MACE-MPA-0 (machine-learned potential) predicts that Ag1 O2 Rb5 Te1 (space group P4/mmm) (same cell size and shape as Cs<sub>5</sub>AgO<sub>2</sub>Te) has a C44 of 5.88 GPa, a Voigt-Reuss-Hill Poisson ratio ν<sub>VRH</sub> of 0.213, a longitudinal acoustic velocity (polycrystalline average) of 2.374 km s⁻¹, a polycrystalline transverse sound velocity of 1.434 km s⁻¹ and a Debye temperature derived from elastic moduli of 137.8 K.

OFR2 gives Co4PdRu3 (space group P-6m2) (remark: not the ground state) a volume of 12.2 Å³ per atom.

revTPSS predicts that Ba1 Pd1 Se3 (space group P6<sub>3</sub>/mmc) has a computed electronic band gap of 0.00 eV.

PET-OMat-S (machine-learned potential) predicts that Pd1 Sc1 Sn2 (space group P4/nmm) has a ΔH<sub>f</sub> of -0.60 eV atom⁻¹.

WC predicts that Al4 In1 P2 Sb3 (space group Imm2) has a computed minimum direct band gap of 0.767 eV.

BEEF-vdW gives Au1 Sr2 Zn1 (space group P2<sub>1</sub>/m) (+1.5% (001) biaxial strain) a density of states within about 0.2 eV of the Fermi energy of 0.680 states/eV per atom.

HSE06 gives PbFCl-type CaFCl (+1.2% (001) biaxial strain) a volume of 17.5 Å³ per atom. In the lab, unstrained CaFCl (P4/nmm) shows a volume of 17.23 Å³/atom (diffraction).

r2SCAN predicts that Ge5 Si5 Sn4 (space group R3m) (+2% (0001) biaxial strain) has an ε<sub>zz</sub> (z normal to the (0001) plane) of -0.802 %.